DFT results

When orthorhombic Cu3La (Pnma) is calculated with DFT (r2SCAN), the volume is 17.6 Å³/atom.
We ran DFT (r2SCAN) on orthorhombic Au4Sr3Si4 (Immm) and found that its volume is 22.3 Å³/atom.
When hexagonal GeSb4Te7 (P-3m1) is calculated with vdW-DF3-opt2, the volume is 31.4 Å³/atom.
When orthorhombic Ti2Hf (Cmcm) (no spin) is calculated with DFT (r2SCAN), the volume is 19.0 Å³/atom.
We ran r²SCAN+rVV10 on rhombohedral Sc4SbS3 (R-3m) and found that its volume is 19.2 Å³/atom.
When orthorhombic Zr8Cr8CoAg7S32 (Fmm2) is calculated with DFT (r2SCAN), the volume is 20.4 Å³/atom.
We ran r²SCAN+rVV10 on tetragonal ordered ZnTe0.8Se0.2 (I-4) and found that its volume is 26.9 Å³/atom.
When Ag4Hg3Sn2Se9 (P1) is calculated with DFT (r2SCAN), the volume is 27.9 Å³/atom.
When tetragonal RuSc2 (I4/mmm) is calculated with DFT (r2SCAN), the volume is 19.8 Å³/atom.
We ran DFT (r2SCAN) on monoclinic Sn4Ag3Se8 (C2/m) and found that its volume is 24.5 Å³/atom.
When monoclinic ordered AgIn0.5Ga0.5O2 (C2/m) is calculated with DFT (r2SCAN), the volume is 13.3 Å³/atom.
When trigonal Sc3Sb2S (P-3m1) is calculated with DFT (r2SCAN), the volume is 22.7 Å³/atom.
When K2NaGaP2 (Ibam) is calculated with DFT (r2SCAN), the volume is 25.4 Å³/atom. In the lab, it shows a volume of 25.56 Å³/atom (diffraction).
We ran r²SCAN+D4 on rhombohedral Sb3Se4 (R-3m) and found that its volume is 27.2 Å³/atom.
We ran r²SCAN+U on monoclinic In7FeCu16O32 (C2) and found that its volume is 10.2 Å³/atom.
We ran r²SCAN+U on orthorhombic VZn2O4 (Imma) and found that its volume is 10.6 Å³/atom.
We ran r²SCAN+rVV10 on monoclinic Ga16In15RhSb32 (C2) and found that its volume is 31.1 Å³/atom.
When HoTiTaO6 (P21/c) is calculated with DFT (r2SCAN), the volume is 11.6 Å³/atom.
When monoclinic InF3 (indium fluoride) (C2/m) is calculated with DFT (r2SCAN), the volume is 15.4 Å³/atom. Experimentally, InF3 (R-3c) has a volume of 15.19 Å³/atom (diffraction).
We ran r²SCAN+U on thortveitite (scandium disilicate) and found that its volume is 11.5 Å³/atom. As measured, it has a volume of 11.47 Å³/atom (diffraction).
We ran r²SCAN+rVV10 on orthorhombic Zr5Ge2Te2 (Cmce) and found that its volume is 21.2 Å³/atom.
We ran r²SCAN+rVV10 on monoclinic SnLa4I5 (C2/m) and found that its volume is 39.8 Å³/atom.
We ran hybrid DFT (HSE06) on tetragonal Mo2VO6 (P42/mnm) and found that its volume is 10.7 Å³/atom.
When Pb2GeS4 (P21/c) is calculated with DFT (r2SCAN), the volume is 26.6 Å³/atom. As measured, it has a volume of 25.22 Å³/atom (diffraction).
When orthorhombic TmLiSiO4 (Pnma) is calculated with DFT (r2SCAN), the volume is 11.6 Å³/atom.
We ran hybrid DFT (HSE06) on rhombohedral Mn3Mg8O11 (R-3m) and found that its volume is 9.7 Å³/atom.
When monoclinic RhAgTe4 (P2/m) is calculated with DFT (r2SCAN), the volume is 27.1 Å³/atom.
When rhombohedral Tm3S2 (R-3m) is calculated with DFT (r2SCAN), the volume is 22.6 Å³/atom.
We ran DFT (r2SCAN) on tetragonal NbBa2O4 (I4/mmm) and found that its volume is 16.1 Å³/atom.
We ran DFT (r2SCAN) on orthorhombic GaCd2AgS4 (Pmn21) and found that its volume is 23.5 Å³/atom. Experiment gives it a volume of 23.30 Å³/atom (293 K, diffraction).
We ran r²SCAN+rVV10 on monoclinic Ni3Ca2O8 (C2/m) and found that its volume is 10.9 Å³/atom.
We ran DFT (r2SCAN) on rhombohedral PdFeSr2O6 (R-3) and found that its volume is 11.8 Å³/atom.